1. TiRhCu2Al8 (P422): MS0 density of states within about 0.4 eV of the Fermi energy 0.449 states/eV per atom
2. SnHgCdGeAs4 (I-4): HSEsol density of states within about 0.4 eV of the Fermi energy 0.058 states/eV per atom, mixing energy relative to Cd2SnGeAs4 and Hg2SnGeAs4 in the I-42m structure 0.444 meV/atom
3. 1T-VTe2 (P-3m1): r2SCAN+D3(BJ) density of states within about 0.4 eV of the Fermi energy 0.704 states/eV per atom, spin polarisation of the electronic states near the Fermi level 71.44 %, highest spin magnetic moment among all atomic sites 1.617 μ_B
4. Al6Ga3ZrHf2 (Fmmm): r2SCAN+SOC density of states within about 0.4 eV of the Fermi energy 0.287 states/eV per atom
5. MnCu2GeSe4 (I-42m): DFT-LDA density of states within about 0.4 eV of the Fermi energy 0.209 states/eV per atom, spin polarisation of the electronic states near the Fermi level 13.14 %, highest spin magnetic moment among all atomic sites 3.981 μ_B
6. CrHf2N (P-3m1): r2SCAN meta-GGA density of states within about 0.4 eV of the Fermi energy 0.544 states/eV per atom, highest spin magnetic moment among all atomic sites 3.152 μ_B
7. Mo2Ti3Ge3C8 (P3m1), same cell size and shape as Ti3Mo2Si3C8: DFT-LDA density of states within about 0.4 eV of the Fermi energy 0.318 states/eV per atom
8. TiZr5N6 (P4/mmm): WC density of states within about 0.4 eV of the Fermi energy 0.355 states/eV per atom
9. BaSc3Al8 (P3m1): HSE06 hybrid DFT density of states within about 0.4 eV of the Fermi energy 0.475 states/eV per atom
10. Ga3Rh3WV2Ti3 (Imm2): HSE06 hybrid DFT density of states within about 0.4 eV of the Fermi energy 0.201 states/eV per atom, spin polarisation of the electronic states near the Fermi level -71.20 %, highest spin magnetic moment among all atomic sites 2.624 μ_B, mixing energy relative to TiVRhGa and TiWRhGa in the F-43m structure -23.10 meV/atom
11. Ta5WN6 (P-6): r2SCAN+SOC density of states within about 0.4 eV of the Fermi energy 0.259 states/eV per atom
12. Hf2V3NbN6 (P-6m2): r2SCAN+rVV10 density of states within about 0.4 eV of the Fermi energy 0.402 states/eV per atom
13. NiTiSi4 (C2/m): AM05 density of states within about 0.4 eV of the Fermi energy 0.360 states/eV per atom
14. Nb2HfC3 (P-3m1): MS1 density of states within about 0.4 eV of the Fermi energy 0.264 states/eV per atom
15. RhIrMo2 (P4/mmm): HSE06 hybrid DFT density of states within about 0.4 eV of the Fermi energy 0.417 states/eV per atom, mixing energy relative to MoIr and MoRh in the P4/mmm structure -6.750 meV/atom
16. Pt3Co3Ru3V2Ta (P-1): HSE06 hybrid DFT density of states within about 0.4 eV of the Fermi energy 0.354 states/eV per atom, mixing energy relative to VRuCoPt and TaRuCoPt in the Pmmm structure 13.29 meV/atom
17. Pt2NiB3 (C2/m): GGA-PBEsol density of states within about 0.4 eV of the Fermi energy 0.270 states/eV per atom, Voigt–Reuss–Hill shear modulus 73.53 GPa, Hill Young's modulus EH 198.4 GPa, highest phonon frequency at q = 0 for the cell used in the calculation 766.4 cm-1, mixing energy relative to PtB and NiB in the R-3m structure -6.635 meV/atom, Poisson's ratio (Voigt–Reuss–Hill average) 0.349
18. Zn6Zr4NbTi (I4/mmm): rVV10 density of states within about 0.4 eV of the Fermi energy 0.701 states/eV per atom
19. BaCa3Zn4Ge4 (C2/m), -2.4% uniaxial strain along [001]: HSE06 hybrid DFT density of states within about 0.4 eV of the Fermi energy 0.140 states/eV per atom, ΔE vs. the undeformed cell 5.517 meV/atom, uniaxial normal stress (compression negative) -3.130 GPa
20. MnGa4 (Im-3m), +2% biaxial strain in the (111) plane: DFT-LDA density of states within about 0.4 eV of the Fermi energy 0.367 states/eV per atom, highest spin magnetic moment among all atomic sites 1.484 μ_B [lab value: unstrained MnGa4 (cubic PtHg4 type, Im-3m): ordered moment = 0.8 μB (for Mn, 1.5 K, neutron powder diffraction)]
21. 9R-barium ruthenate, -3.6% uniaxial strain parallel to [11-20]: GGA-PBEsol (remark: doubtful: the average over energy may be far from the value at the Fermi level itself, and can even change the other way) density of states within about 0.4 eV of the Fermi energy 0.577 states/eV per atom
22. TiSe2 (titanium diselenide) (Pbcn), -2.4% (001) biaxial strain, out-of-plane dimension fixed: GGA-PBEsol (remark: doubtful) density of states within about 0.4 eV of the Fermi energy 0.385 states/eV per atom
23. Ga7P2Bi3Sb2 (R3m): r2SCAN meta-GGA density of states within about 0.4 eV of the Fermi energy 0.071 states/eV per atom
24. FePb2 (Fmmm): GGA-PBEsol density of states within about 0.4 eV of the Fermi energy 0.791 states/eV per atom, highest spin magnetic moment among all atomic sites 2.385 μ_B
25. Al4LuY3 (Im-3m): r2SCAN meta-GGA density of states within about 0.4 eV of the Fermi energy 0.392 states/eV per atom, highest phonon frequency at q = 0 for the cell used in the calculation 289.3 cm-1, mixing energy relative to YAl and LuAl in the Pm-3m structure 6.785 meV/atom
26. GaAlY6Se4 (C2/m): r2SCAN meta-GGA density of states within about 0.4 eV of the Fermi energy 0.243 states/eV per atom
27. Al2PdRu2 (Fmm2): HSE06 hybrid DFT density of states within about 0.4 eV of the Fermi energy 0.661 states/eV per atom
28. Sn6NiCoRe4 (Immm): HSE03 density of states within about 0.4 eV of the Fermi energy 0.338 states/eV per atom
29. Ni2CuSi (I4/mcm), same cell size and shape as PtNi2Si: r2SCAN meta-GGA density of states within about 0.4 eV of the Fermi energy 0.549 states/eV per atom
30. Zr3PdZn2 (P4/mmm): AM05 density of states within about 0.4 eV of the Fermi energy 0.782 states/eV per atom
31. LaLuH4 (P4/mmm), 1 + 1 superlattice: optPBE-vdW density of states within about 0.4 eV of the Fermi energy 0.276 states/eV per atom, direction-averaged Drude plasma frequency 3.859 eV, Drude plasma frequency for light polarized in the basal plane 3.859 eV, unscreened plasma frequency along c 3.858 eV, orientationally averaged ρλ figure of merit 17.45 10⁻¹⁶ Ω m², ab-plane ρ × λ 17.25 10⁻¹⁶ Ω m²
32. Pd3Pt6ScY2 (C2/m), biaxially strained by -0.75% in the (010) plane: GGA-PBEsol density of states within about 0.4 eV of the Fermi energy 0.676 states/eV per atom, ΔE vs. the undeformed cell 1.926 meV/atom, half-trace of the in-plane stress tensor (compression negative) -2.536 GPa